| Formula | Space group | expt. | Theory | Result |
|---|---|---|---|---|
| 3R-WS2 | R3m | a = 3.158, c = 18.49 Å (diffraction), density = 7.73 g/cm³ (3R) | rev-vdW-DF2 | lattice constant a 3.172 Å; lattice constant c 18.54 Å; density 7.643 g/cm³; mean distance to the nearest neighbour 2.416 Å; mean spacing of the layers 6.181 Å |
| hcp Ru | P63/mmc | a = 2.706 Å (hexagonal, 293 K), density = 12.36 g/cm³ (298 K, X-ray) | PBE | lattice constant a 2.720 Å; lattice constant c 4.295 Å; density 12.20 g/cm³; mean distance to the nearest neighbour 2.660 Å; shortest distance between two atoms 2.660 Å |